Hg3AgPt4 (I4/mmm, #139) by r2SCAN => calculated bandgap energy 0.00 eV
ScAgRb2F6 (Fm-3m, #225) by r2SCAN => heat of formation -3.19 eV atom⁻¹
KHgAuC3N3 (C2/m, #12) by r2SCAN+rVV10 => V/N 18.6 Å^3/atom
WTaLiO6 (C2/m, #12) by r2SCAN => V/N 11.6 Å^3/atom
LBO (LiB3O5) (Pna21) by HSE06 => V/N 8.9 Å^3/atom [experiment: volume = 9.11 Å³/atom (198 K, diffraction)]
N2H8Br4 (I4/mmm, #139) by r2SCAN+rVV10 => net spin moment 0.00 μB/atom
MnTiBr5 (C2/m), u: 5.8, double counting: following, kelvin: 600 by PBEsol+DMFT at 600 K with U = 5.8 eV => magnetic-ion contribution to the states at the poorer edge of the DMFT gap (0 if there is no gap or a wide band sets it) 86 %
spinel CdGa2O4 (Fd-3m) by r2SCAN => calculated density 6.57 g/cc, decomposition energy (negative if stable) -12 meV per atom, cohesion energy 4.45 eV atom⁻¹ [experiment: density = 6.62 g/cm³ (spinel, X-ray density)]
IrFe (P4/mmm, #123) by PBE => maximum local moment m_max 2.61 Bohr magnetons, volume magnetization μ0M 0.00 T, magnitude of the spin polarization at the Fermi level 0.0 %, energy of the lowest non-ferromagnetic order relative to the ferromagnetic state -125 meV per magnetic atom
CrLiGe2O6 (C2/c, #15) by r2SCAN => heat of formation -2.06 eV atom⁻¹
BiAgOCl2 (P2_1/m, #11) by r2SCAN+rVV10 => calculated density 6.91 g/cc, decomposition energy (negative if stable) 11 meV per atom, cohesion energy 3.40 eV atom⁻¹
Eu3BO6 (Cmc21) by the Hubbard-I limit (on PBEsol, with multiplets scaled to measurement) => Ln valence from DFT+Hubbard-I 3, valence-band-to-4f charge-transfer energy 3.1 eV
NiAs-type manganese(II) oxide by HSE06 => heat of formation -1.79 eV atom⁻¹ [experiment: MnO (cubic, Fm-3m): formation enthalpy = -385 kJ/mol (298 K)]
Cs2Li2HfTe4 (C222) by HSE06 => calculated min. direct gap 2.73 eV
Pb2OBrCl (Cmme, #67) by r2SCAN+rVV10 => heat of formation -1.29 eV atom⁻¹
Pt5LaSb (R-3m, #166) by r2SCAN => heat of formation -0.76 eV atom⁻¹